First-principles data

Task: estimate the PBE result for NbTiGe4 in F222.
Answer: mean atomic volume 16.5 Å³ per atom

Q: What does r2SCAN give for InVO4 (indium orthovanadate) in Cmmm?
A: The mean atomic volume is 11.2 Å³ per atom.
As measured, InVO4 (Cmcm) has a volume of 13.53 Å³/atom (diffraction).

Q: What does PBEsol give for ordered Zr0.75Ti0.25N in Pm-3m?
A: The mean atomic volume is 11.3 Å³ per atom.

Task: estimate the r2SCAN result for ZrGeSiO6 in P2.
Answer: mean atomic volume 18.2 Å³ per atom

Q: What does PET-OMat-S (machine-learned potential) give for Pd3As in I-4?
A: The mean atomic volume is 15.7 Å³ per atom.

Q: What does rev-vdW-DF2 give for GaBAsP in R3m?
A: The mean atomic volume is 17.1 Å³ per atom.

Q: What does PET-MAD-S 1.6 (machine-learned potential) give for CaSO4 (anhydrous calcium sulfate) in F-43m?
A: The mean atomic volume is 25.4 Å³ per atom.
Measurements on CaSO4 (Cmcm) find a volume of 12.76 Å³/atom (diffraction).

Task: estimate the r2SCAN result for Sn2FeNaO6 in C2/c (AFM stacking of FM (001) layers).
Answer: mean atomic volume 13.8 Å³ per atom

Task: estimate the PET-OMAD-S (machine-learned potential) result for Cr3Si-type PtMo3.
Answer: mean atomic volume 15.2 Å³ per atom
As measured, it has a volume of 15.50 Å³/atom (diffraction).

Q: What does PBE give for Cu2AgNi3Ge2 in Pmm2?
A: The mean atomic volume is 13.0 Å³ per atom.

Task: estimate the EAM (force field) result for PtCo2Fe in Cm.
Answer: mean atomic volume 11.8 Å³ per atom

Task: estimate the GFN1-xTB (tight binding) result for willemite-II trisilicon tetranitride in I-43d ((001) in-plane biaxial strain of +2%).
Answer: mean atomic volume 10.6 Å³ per atom
As measured, unstrained Si3N4 (P63/m) has a volume of 10.39 Å³/atom (150 K, diffraction).

Task: estimate the PBE result for YHfFe2Co2 in Imm2.
Answer: mean atomic volume 14.8 Å³ per atom

Q: What does PET-MAD-S 1.6+D3(BJ) (machine-learned potential) give for Al3AsSb2 in P3m1 ((11-20) in-plane biaxial strain of -1.5%)?
A: The mean atomic volume is 26.3 Å³ per atom.

Task: estimate the PBEsol result for Bi7Pt4Sb in R3.
Answer: mean atomic volume 24.9 Å³ per atom

Q: What does PBE+D3(BJ) give for AlB3N4 in P-6m2?
A: The mean atomic volume is 10.7 Å³ per atom.